TaNb₄N₅ (space group #12) by optB86b-vdW -> N(E) within ~0.2 eV of E_F 0.403 states/eV per atom
GaB₃N₃As (space group #8), under 3 GPa pressure by rev-vdW-DF2 -> unit-cell edge length a 13.41 Å, b 2.839 Å, c-axis lattice parameter 5.086 Å, mass density 4.000 g/cm^3, mean nearest-neighbour distance 1.566 Å, shortest N–X distance (X in the first shell) 1.422 Å
Se (space group #221) by revPBE+D3(BJ) -> N(E) within ~0.2 eV of E_F 0.466 states/eV per atom, average v_F 16.54 10⁵ m/s, energy relative to the P3121 phase 88.38 meV per atom
WV₃SeTe₇ (space group #6), +1% (001) biaxial strain, out-of-plane dimension fixed by r²SCAN -> calculated band gap 0.00 eV
GeSb2S4, sheet, -1.2% uniaxial strain in its plane, at right angles to a shortest lattice vector by HSE06 (remark: doubtful: the step to a band edge, which was taken from another method's bands, may not hold here) -> calculated band gap 0.41 eV
Pb3C5 (space group P3m1) by GGA-PBEsol -> calculated band gap 0.00 eV
Zn₁₀SSe₈Te (space group #8) by TPSS (remark: doubtful: it includes the strain energy of another functional's geometry) -> formation energy per atom -0.64 eV/atom
TiWO₅ (space group #38) by PET-OMAD-S (machine-learned potential) -> lowest zone-centre optic mode frequency (negative when imaginary) -354.1 cm^-1
rutile MoO₂ (space group #136) by GGA-PBE -> c13 176.4 GPa, c33 454.9 GPa, c44 98.01 GPa, Poisson's ratio (Voigt–Reuss–Hill average) 0.322
YTiO3 (space group Pm-3m) by GGA-PBE (remark: doubtful: it includes the strain energy of another functional's geometry) -> formation energy per atom -2.96 eV/atom
NiMn (space group R-3m) by GGA-PBEsol (remark: doubtful) -> mass density 9.165 g/cm^3, mean nearest-neighbour distance 2.423 Å, unit-cell edge length a 2.423 Å, c-axis lattice parameter 12.14 Å, mean Mn-site bond distance (CN = 12) 2.442 Å
NbTaSi2 (space group P4/mmm) by LDA (remark: without LO-TO splitting) -> maximum zone-center phonon frequency (no LO-TO splitting) 392 cm^-1
GaAl₂P₃ (space group #119), +2% (100) biaxial strain by LDA (VWN) -> calculated band gap 1.32 eV
W₂SSe₃ (space group #156), +0.75% (0001) biaxial strain by GFN1-xTB (tight binding) -> E_strained − E_unstrained 1.346 meV per atom, avg. in-plane stress (+ = tension) 1.545 GPa
Ba₂CuCl₄I₂ (space group #139) by SCAN -> maximum local spin moment 0.570 μ_B
Cd2AsCl (space group P3m1) by PBE+D3(BJ) -> lowest zone-centre optic mode frequency (negative when imaginary) 32.02 cm^-1
SnSSe, atomically thin sheet by r²SCAN (remark: doubtful) -> ionisation energy 6.26 eV
CuGaSeTe (space group #164) by PBE+D3(BJ) -> calculated band gap 0.00 eV; vs experiment: CuGaSeTe (I-42d): band gap = 1.4 eV (film, optical transmittance and reflectance)
HoCo₉Hg₂ (space group #127) by GGA-PBE -> unit-cell edge length a 8.199 Å, c-axis lattice parameter 4.938 Å
SnGeBi4Te8, sheet, +0.75% uniaxial strain in its plane, at right angles to a shortest lattice vector by rev-vdW-DF2 -> ionisation energy 5.07 eV
Nb₄BCS₂ (space group #164) by SevenNet-0 (machine-learned potential) -> lowest zone-centre optic mode frequency (negative when imaginary) -33.52 cm^-1
ZnSnO₃ (space group #12), uniaxial strain ∥ [010]: +2%, transverse dimensions constant by GGA-PBEsol -> mean nearest-neighbour distance 1.971 Å, shortest O–X distance (X in the first shell) 1.927 Å, maximum first-shell bond length around oxygen 2.225 Å
LiCaP (space group #189), +1% (0001) biaxial strain by GGA-PBEsol -> average volume per atom 19.2 Å³ per atom
Sc2BiAlO6 (space group R3) by GGA-PBEsol -> calculated E_g (direct) 2.556 eV